DFT results

1. Ge2As2Te5 [P-3m1], P-3m1-type order, 29% pairs of dissimilar atoms: revTPSS calculated band gap 0.34 eV
2. SnTeSe, nanosheet: PBEsol lattice constant a 3.865 Å, lattice constant b 6.872 Å, mean distance to the nearest neighbour 2.792 Å, height between the outermost atoms 3.681 Å
3. HoPtBi [P42/mmc]: PBEsol spin polarisation near the Fermi level -73.94 %, largest spin moment on one atom 3.501 μB, energy relative to the F-43m order 226.2 meV/atom
4. SbFeO2F2 [C2/c]: SCAN largest spin moment on one atom 4.144 μB
5. SnSi5C6 [Cm], uniaxial strain ε = +1.5% along [001]: PBE volume 11.5 Å³/atom
6. rutile TiO2 [P42/mnm], -0.75% biaxial strain in the (100) plane: PBE energy relative to the unstrained cell 1.210 meV/atom, mean in-plane stress, positive in tension -2.392 GPa
7. Sn2PbSi [R3m]: MACE-MPA-0 (machine-learned potential) bulk modulus 39 GPa
8. Sr2WReO6 [Fm-3m]: PBEsol formation energy -2.31 eV/atom
9. nickelous oxide (NiO) [R-3m], +3% [11-20] uniaxial strain, lateral dimensions fixed: PBEsol net magnetic moment 0.00 μB/atom
10. AgGaTe2 [I-42d]: PBEsol (remark: doubtful) density 5.986 g/cm³; vs experiment: density = 6.05 g/cm³ (chalcopyrite, X-ray)
11. ordered Zr0.25Ti0.75Si [Pmmm], uniaxial strain ε = -1% along [100]: PBEsol lattice constant a 3.648 Å, lattice constant b 4.282 Å, lattice constant c 7.661 Å, density 4.818 g/cm³, mean distance to the nearest neighbour 2.621 Å, shortest distance from Ti to its first shell of neighbours 2.587 Å
12. Hf2ZrTiO8 [P-4m2], biaxial ε_∥ = +2.4%, (001) plane: rSCAN energy relative to the unstrained cell 13.57 meV/atom, mean in-plane stress, positive in tension 7.101 GPa
13. SiGe [P63/mmc]: PBE (remark: doubtful: it includes the strain energy of another functional's geometry) energy relative to the Cm structure 344.5 meV/atom
14. NaCa4AsO3 [P-6m2]: PBE mean electron effective mass 0.33 m_e
15. Sc3In2N5 [I4/mmm], +1.5% biaxial strain in the (110) plane: PBEsol calculated smallest direct gap 0.267 eV
16. ordered Hf0.5Zr0.5S2, nanosheet: r²SCAN electron affinity 5.19 eV
17. Mg2AsCl [R3m]: PBE lattice constant a 4.384 Å, lattice constant c 19.73 Å, density 2.412 g/cm³, mean distance to the nearest neighbour 2.550 Å, shortest distance from As to its first shell of neighbours 2.476 Å, longest distance from As to its first shell of neighbours 2.546 Å
18. W2GeSiO8 [Pmmm]: r2SCAN+rVV10 (remark: doubtful: it includes the strain energy of another functional's geometry) formation energy -2.13 eV/atom
19. strontium titanium trioxide (SrTiO3) [P4mm]: MACE-MPA-0+D3(BJ) (machine-learned potential) volume 12.1 Å³/atom; vs experiment: SrTiO3 (Pm-3m): volume = 11.85 Å³/atom (diffraction)
20. Ge4SSe2Te [Pm], Pm-type order, 22% pairs of dissimilar atoms: MACE-MPA-0 (machine-learned potential) (remark: doubtful: it includes the strain energy of another functional's geometry) energy relative to the Pm order with 44% unlike pairs 3.778 meV/atom
21. L12 CuPt3 [Pm-3m], +1.2% shear strain between [110] and [001]: SevenNet-l3i5 (machine-learned potential) energy relative to the unstrained cell 0.600 meV/atom, shear stress 1.081 GPa
22. Al2AsSb [P3m1]: r²SCAN hole mass (harmonic mean over directions) 0.252 m_e
23. 4H-SiC [P63mc], -2.4% biaxial strain in the (0001) plane, other dimensions held: GFN1-xTB (tight binding) energy relative to the unstrained cell 22.34 meV/atom, mean in-plane stress, positive in tension -13.87 GPa
24. hexagonal hafnium diboride: PET-OMat-S (machine-learned potential) (remark: without LO-TO splitting) highest zone-center phonon frequency 790 cm-1
25. ScBiSb2Se2Te4, nanosheet: PBE (remark: doubtful) electron affinity 4.57 eV
26. CaF2-type nickel disilicide, biaxial ε_∥ = +1.5%, (001) plane: PBE (remark: without LO-TO splitting) highest zone-center phonon frequency 334 cm-1
27. Mg2InGaAl2O8 [Pm]: PBE mean distance from the Mg site to its 4 nearest neighbours 1.966 Å
28. Ba2BiNbO6 [Pmm2]: rVV10 density 6.206 g/cm³, mean distance to the nearest neighbour 2.149 Å, lattice constant a 4.129 Å, lattice constant b 8.047 Å, lattice constant c 5.416 Å, mean distance from the Ba site to its 6 nearest neighbours 2.831 Å
29. YScTa2Ga4As4 [C222], uniaxial strain ε = +2% along [100]: PBEsol longest distance from Y to its first shell of neighbours 3.437 Å, mean transverse strain -0.299 %
30. TiGeSiO6 [P2], -3.6% [001] uniaxial strain, lateral dimensions fixed: PBE0 calculated smallest direct gap 6.963 eV
31. SnO2 [P3121], +1% biaxial strain in the (10-10) plane, other dimensions held: CHGNet 0.3.0+D3(BJ) (machine-learned potential) energy relative to the unstrained cell 0.884 meV/atom, mean in-plane stress, positive in tension 0.759 GPa
32. In3GaN4 [Pm], +1% uniaxial strain along [010]: r²SCAN energy relative to the unstrained cell 0.792 meV/atom, uniaxial stress, positive in tension 1.750 GPa